Calculated properties

Task: estimate the DFT (PBEsol) result for the (110) surface of tetragonal TaMoN in P4/nmm (6.5 Å thin film).
Answer: calculated band gap 0.00 eV

Task: estimate the DFT (PBEsol) result for a (001) film of Ge3Te4 (about 12 Å thick, with S for the outermost Te).
Answer: calculated band gap 0.00 eV

Q: What does MS-PBEl give for the (010) surface of LiSnBr3 in P21/m (6.5 Å film)?
A: The calculated band gap is 2.41 eV.

Task: estimate the r2SCAN meta-GGA result for the (100) surface of BaVNiP2 in I-4m2 (7.7 Å film).
Answer: calculated band gap 0.00 eV

Q: What does DFT (PBEsol) give for the (110) surface of tetragonal HoPO<sub>4</sub> in I4<sub>1</sub>/amd (4.9 Å thin film)?
A: The calculated band gap is 0.68 eV.

Experiment gives ScNbO4 (monoclinic wolframite-type, P2/c) a band gap of 4.8 eV (powder, UV-vis diffuse reflectance).
Q: What does HSE06 hybrid DFT give for orthorhombic ScNbO<sub>4</sub> in Cmmm?
A: The calculated band gap is 3.65 eV.

Task: estimate the BEEF-vdW result for Y4SeS3 in Cmmm.
Answer: calculated band gap 0.00 eV

Task: estimate the r2SCAN+D3(BJ) result for monoclinic TaSn<sub>2</sub>S<sub>3</sub>Te<sub>2</sub>Se in Cm.
Answer: calculated band gap 0.00 eV

Task: estimate the v2-sregTM result for tetragonal Ta<sub>2</sub>WO<sub>6</sub> in P4<sub>2</sub>/mnm.
Answer: calculated band gap 0.00 eV

Measurements on Sn (Fd-3m) find a band gap of 0.0 eV (α, 300 K).
Q: What does vdW-DF-cx give for diamond cubic Sn?
A: The calculated band gap is 0.00 eV.

Q: What does HSE12s give for tetragonal BaCuSe<sub>2</sub> in P4/nmm?
A: The calculated band gap is 0.00 eV.

Q: What does r2SCAN meta-GGA give for Co5Ni3 in Cmmm?
A: The calculated band gap is 0.00 eV.

Q: What does HSE06 hybrid DFT give for orthorhombic Rh<sub>2</sub>Ir<sub>5</sub>Pt in C222?
A: The calculated band gap is 0.00 eV.

Q: What does TASK give for the (100) surface of tetragonal BaCrS<sub>2</sub> in P4/nmm (11.4 Å thin film)?
A: The calculated band gap is 0.00 eV.

Q: What does HSE06 hybrid DFT give for the (10-11) surface of rhombohedral AgCu<sub>8</sub> in R-3 (7.6 Å thin film)?
A: The calculated band gap is 0.00 eV.

Task: estimate the HSE06 hybrid DFT result for orthorhombic Nb<sub>2</sub>TiVS<sub>2</sub>O<sub>6</sub> in Amm2.
Answer: calculated band gap 0.00 eV

Task: estimate the HSE06 hybrid DFT result for the (110) facet of Rh2ZnB (rhodium zinc boride) in Cmcm, #63 (13.9 Å thick film).
Answer: calculated band gap 0.00 eV

Task: estimate the r2SCAN+rVV10 result for the (100) surface of Mn2Pd6Ag in C2/m (8.2 Å film) (remark: not the ground state).
Answer: calculated band gap 0.00 eV

Q: What does HSE03 give for monoclinic Ni<sub>2</sub>Ge<sub>3</sub>O<sub>8</sub> in C2/m?
A: The calculated band gap is 3.78 eV.

Task: estimate the HISS result for the (10-10) surface of hexagonal Y<sub>3</sub>Rh<sub>2</sub>NiIn<sub>3</sub> in P-62m (12.8 Å thin film).
Answer: calculated band gap 0.00 eV

Task: estimate the HSE06 hybrid DFT result for the (0001) surface of trigonal Ti<sub>2</sub>V<sub>4</sub>W<sub>3</sub> in P-3m1 (8.0 Å thin film).
Answer: calculated band gap 0.00 eV

Task: estimate the PBEsol+DMFT result for the (010) facet of Al2MnWO8 (aluminum manganese tungsten oxide) in Cmmm, #65 (9.7 Å thick film).
Answer: calculated band gap 1.61 eV

Q: What does HSE06 hybrid DFT give for the (100) surface of orthorhombic Sc<sub>3</sub>Ir<sub>2</sub>Cu in Cmmm (9.1 Å thin film)?
A: The calculated band gap is 0.00 eV.

Task: estimate the HSE06 hybrid DFT result for the (100) surface of tetragonal ScPd<sub>5</sub>Ag<sub>2</sub> in I4/mmm (4.0 Å thin film).
Answer: calculated band gap 0.00 eV

Q: What does r2SCAN meta-GGA give for the (110) surface of cubic RhCoZnAl in F-43m (10.3 Å thin film)?
A: The calculated band gap is 0.00 eV.

Task: estimate the r2SCAN meta-GGA result for Hf3CoPt2Ge3 in Amm2.
Answer: calculated band gap 0.00 eV

Q: What does r2SCAN meta-GGA give for the (110) surface of monoclinic Mg<sub>2</sub>PdAu<sub>8</sub> in C2/m (7.8 Å thin film)?
A: The calculated band gap is 0.00 eV.

Q: What does BEEF-vdW give for the (100) surface of tetragonal MgLaIrGe<sub>2</sub> in I-4m2 (8.3 Å thin film)?
A: The calculated band gap is 0.00 eV.

Q: What does HSE06+D3(BJ) give for HfZrS2Te2 in C2/m?
A: The calculated band gap is 0.00 eV.

Q: What does PBEsol+DMFT give for rhombohedral PtFeO<sub>2</sub> in R-3m?
A: The calculated band gap is 0.00 eV.

Task: estimate the HSE06 hybrid DFT result for orthorhombic Ni<sub>4</sub>TiSi<sub>3</sub> in Cmm2.
Answer: calculated band gap 0.00 eV

Task: estimate the DFT-LDA result for orthorhombic LiMg<sub>2</sub>InSe<sub>4</sub> in Ama2.
Answer: calculated band gap 1.02 eV